formula	space group	case	functional	remark	result	measured
CoSi2	-	(110) film, about 9 Å thick, with Mo for the outermost Si	r²SCAN	doubtful	work function 4.97 eV	-
BeGeP₄SnZn (100) surface	I4̄	10.8 Å film	GGA-PBEsol	-	electron affinity 4.83 eV	-
Hf₂Ta₃ (001) surface	C2/m	8.7 Å film	DFT-LDA	-	surface energy 2.47 J/m²	-
ordered Cd₀.₅Zn₀.₅S₀.₅Se₀.₅ (112̄0) surface	P3m1	8.2 Å film	PBEsol+D3(BJ)	-	electron affinity 4.19 eV	-
bulk Janus 3R-MoSSe	-	-	r2SCAN+D3(BJ)	-	calculated smallest direct gap 1.674 eV	-
HfTe₂	P3̄m1	2D sheet, 5 layers	DFT-LDA	-	density of states within about 0.2 eV of the Fermi level 0.300 states/eV per atom	-
ordered In₀.₄Ga₀.₂Al₀.₄N	Imm2	-	PET-OMat-S (machine-learned potential)	-	bulk modulus 151 GPa	-
LiNSr	P4₂/mmc	neutral Sr self-interstitial, 24-atom cell	r²SCAN	doubtful	net spin moment of the cell 0.008 μB	-
Mo₃Te₃Tl	P6₃/m	neutral interstitial C atom, 28-atom cell	GGA-PBEsol	doubtful: the moment doesn't fit the electron count, so bands are partly filled on this k-mesh	net spin moment of the cell 1.144 μB; largest spin moment on one atom 0.094 μB	-
Ba₂N (112̄0) surface	R3̄m	5.9 Å film	DFT-LDA	-	work function 0.75 eV	-
2H-MoTe₂	-	substitutional In on the Mo site, 25% In	rev-vdW-DF2	-	lattice constant a 3.543 Å; lattice constant c 14.61 Å; mean distance from the doped site to its 6 nearest neighbours 3.126 Å; change in volume per atom 4.464 %	-
MnP-type NiSi	Pnma	(001) surface, 8.4 Å film	r²SCAN	-	density of states within about 0.2 eV of the Fermi level 0.505 states/eV per atom	-
rhombohedral AlLaO₃	-	-	GGA-PBE	-	volume 11.1 Å³ per atom	volume 10.85 Å³/atom (diffraction)
B2 ClK (110) surface	Pm3̄m	10.6 Å film	GGA-PBEsol	-	ionization energy 5.56 eV	ClK (phase not stated): ionisation energy 8.6 eV (valence band below vacuum level, electron absorption)
AlO₃V	R3̄	-	r²SCAN	-	magnetic moment 0.40 μB per atom	-
ordered W₀.₅Mo₀.₅O₃	P4/nmm	substitutional N on the O site (next to 1 Mo), 1 in 24	HSE03	-	calculated widest gap near the Fermi level 0.918 eV; calculated gap between filled and empty levels 0.000 eV; net spin moment of the cell 1 μB; largest spin moment on one atom 0.372 μB	-
orthorhombic CaCl₂	Pnnm	-	HSE06@PBE	-	calculated widest gap near the Fermi level 7.144 eV; calculated gap between filled and empty levels 7.144 eV	band gap 10.5 eV (single crystal, XPS and quantum yield)
ordered InAl₀.₅Ga₀.₅O₃	R3	-	MACE-MPA-0 (machine-learned potential)	-	volume 11.0 Å³ per atom	-
HfNZr	Pmn2₁	-	GGA-PBEsol	-	density of states within about 0.4 eV of the Fermi level 0.465 states/eV per atom	-
2H-SSeW	P6₃mc	2D sheet, 1 layer	rev-vdW-DF2	doubtful	electron affinity 4.21 eV	-
zinc-blende CuCl	F-43m	(110) surface, 5.6 Å film	DFT-LDA	-	electron affinity 4.14 eV	-
ordered Si₀.₇₅Ge₀.₂₅	P4̄m2	-	r²SCAN	-	volume 20.8 Å³ per atom	-
ordered In₀.₅Ga₀.₂₅Al₀.₂₅Sb (010) surface	Cm	6.8 Å film	r²SCAN	-	surface energy 0.53 J/m²	-
CNTiZr	P4mm	-	r²SCAN	-	density of states within about 0.4 eV of the Fermi level 0.254 states/eV per atom	-